cobalt fluoride (CoF2) (P42/mnm, tetragonal); PBE+U; elastic stiffness constant C33 182 GPa; elastic stiffness constant C44 35.0 GPa; elastic stiffness constant C66 77.2 GPa
CaMg2Bi2 (P-3m1, trigonal); PBE+D3; V/N 29.1 Å³/atom; vs lab value: volume = 29.57 Å³/atom (173 K, diffraction)
6H-B Ba3NiSb2O9; PBE+D3 (remark: in its own antiferromagnetic order); net magnetization 0.00 Bohr magnetons per atom
rhombohedral antimony(III) telluride (R-3m, rhombohedral); r2SCAN0; Debye temperature θD 148 K; vs lab value: Debye temperature = 160 K (approximate value)